Computed values

Calculations on the NiNb$_3$Si$_3$(113) surface in #12 (no spin) with DFT-r2SCAN yield a surface formation energy of 1.98 J/m2.
With DFT-PBEsol, we obtain for Zr$_4$N$_5$ in #12 a ρ(300 K) of 70.4 uOhm cm.
With DFT-HSE06, we obtain for RhGeS in #14 a computed VBM–CBM gap of 0.22 eV.
With DFT-r2SCAN, we obtain for zinc cyanamide in #122 an atomic volume of 13.1 Å³ per atom. When it is measured, the volume is 13.16 Å³/atom (293 K, diffraction).